DFT results

## AlInMgSb₄Sn (space group P222)
DFT-HSE06 results
calculated smallest direct gap: 0.44 eV

## Ti-Ni-Pd compound TiNiPd₂ (space group Cmcm)
DFT-r2SCAN results
calculated density: 9.65 g/cm3
energy above the convex hull of competing phases: 57 meV atom⁻¹
cohesion energy: 4.92 eV atom⁻¹
DOS at EF: 0.23 per eV per atom

## Cs₂DyNdS₂Se₂ (space group Pm)
r2SCAN+rVV10 results
ΔEf: -2.1 eV atom⁻¹

## Sr-La-Pd compound Sr₆LaPd₁₇ (space group R3m), Va(Pd) (q = 0), Pd-rich
DFT-r2SCAN results
formation energy: 0.0 eV

## (112̄0) AsS₃ surface (space group R3̄c)
r2SCAN+rVV10 results
γ_surf: 0.1 J/m2

## BaSrAg4Si2S8 (space group P222), (100) surface
r2SCAN+rVV10 results
γ_surf: 0.5 J/m2

## zinc tin nitride (ZnSnN₂) (space group Pmc2₁)
DFT-r2SCAN results
mean atomic volume: 13 Å^3/atom

## 2H-cuprous aluminate
DFT-PBEsol results
incompressibility: 182 GPa
observed: CuAlO2 (R-3m): bulk modulus = 200 GPa (high-pressure X-ray diffraction)

## α-copper(I) tetrachloroaluminate
DFT-r2SCAN results
self-trapped hole level depth: 0.68 eV
self-trapping energy of the hole polaron: 0.26 eV

## LiO₆SbY₂ (space group P2₁/c)
DFT-HSE06 results
calculated smallest direct gap: 6.23 eV

## scandium germanide ScGe₃ (space group Cmcm)
DFT-r2SCAN results
shear modulus: 62 GPa
modulus of elasticity in tension: 150 GPa

## Ba-Cu-Al compound BaCu₃Al₂ (space group Cmcm)
DFT-r2SCAN results
calculated density: 5.64 g/cm3
energy above the convex hull of competing phases: 4 meV atom⁻¹
cohesion energy: 3.74 eV atom⁻¹
DOS at EF: 0.46 per eV per atom

## (202̄1) BeCO₂Sc₂ surface (space group P6₃mc)
DFT-r2SCAN results
remark: may be polar
γ_surf: 1.5 J/m2

## La5Ta2O12 (space group C2/m)
DFT-r2SCAN results
calculated density: 6.98 g/cm3
energy above the convex hull of competing phases: 38 meV atom⁻¹
cohesion energy: 7.23 eV atom⁻¹

## SrMgSbCl (space group R-3m), carriers: holes
DFT-HSE06 results
HSE06 mh* in the lightest direction without SOC: 0.64 m0
assured m*_DOS,h (HSE06, no SOC): 2.56 m0
Nv*K* for holes (HSE06 without SOC): 4.3
assured hole Fermi surface complexity factor (HSE06, without SOC): 4.3
minimum vertical separation between the two highest valence bands near the VBM (HSE06 without SOC): 0.00 eV

## AlLaS₆Si₂ (space group R3)
DFT-r2SCAN results
mean atomic volume: 24 Å^3/atom